Computed values

| Compound | Space group | observed | Theory | Formation energy [eV per atom] |
|---|---|---|---|---|
| cristobalite-type PNO | I212121, no. 24 | PNO (alloy, I-42d): formation enthalpy = -371.7 kJ/mol (298 K, high-temperature solution calorimetry in sodium molybdate melt) | RPA@r2SCAN | -1.1 |